Crystal & Space group & System & Theory & Calculated E$_{g}$^dir [eV] & expt. \\
\hline
Ga2AlN3 & I-4m2 & -1.6% uniaxial strain along [110] & hybrid DFT (HSE06) & 3.732 & Ga2AlN3 (alloy, P63mc): band gap 4.09 eV (film, photoluminescence peak) \\
K$_{2}$HOCl & P2$_{1}$/m & +1% uniaxial strain along [001] & PBEsol+D3 & 3.953 & - \\
Mg$_{3}$BN$_{3}$ & P4/mmm & - & TASK & 1.612 & - \\
ZnMg$_{2}$O$_{3}$ & Cc & +2.4% biaxial strain in the (001) plane & DD-r²SCANH & 5.518 & - \\
Ga$_{3}$AsN$_{2}$ & Cmc2$_{1}$ & - & DFT (LDA) & 1.319 & - \\
Ga3BP4 & R3m & - & r²SCAN0 & 2.457 & - \\
Hf$_{2}$SrBaO$_{6}$ & R3 & - & hybrid DFT (HSE06) & 6.103 & - \\
BaYO2Cl & P4mm, #99 & - & hybrid DFT (HSE06) & 5.061 & - \\
SnSi$_{5}$ & Cmc2$_{1}$ & on the lattice of GeSi5 & HSEsol & 0.714 & - \\
TlPbCsCl$_{6}$ & P312 & +2% biaxial strain in the (11-20) plane, other dimensions held & hybrid DFT (HSE06) & 3.161 & - \\
Zr3SSe5 & P3m1 & at 4 GPa & HSE06+D3(BJ) & 1.214 & - \\
γ-InSe & R3m & - & rev-vdW-DF2 & 0.154 & smallest direct gap 1.35 eV (rhombohedral) \\
K$_{2}$FBr & R$\bar{3}$m & - & evGW@r²SCAN & 7.854 & - \\
ordered Sc$_{0.5}$Ga$_{0.5}$N & Pmm2 & - & DFT (LDA) & 1.137 & - \\
GaAlAg$_{2}$SSe$_{3}$ & P1 & - & r²SCANh & 2.134 & - \\
Zn$_{3}$MgS$_{3}$Se & Amm2 & -3% biaxial strain in the (001) plane, other dimensions held & hybrid DFT (HSE06) & 3.306 & - \\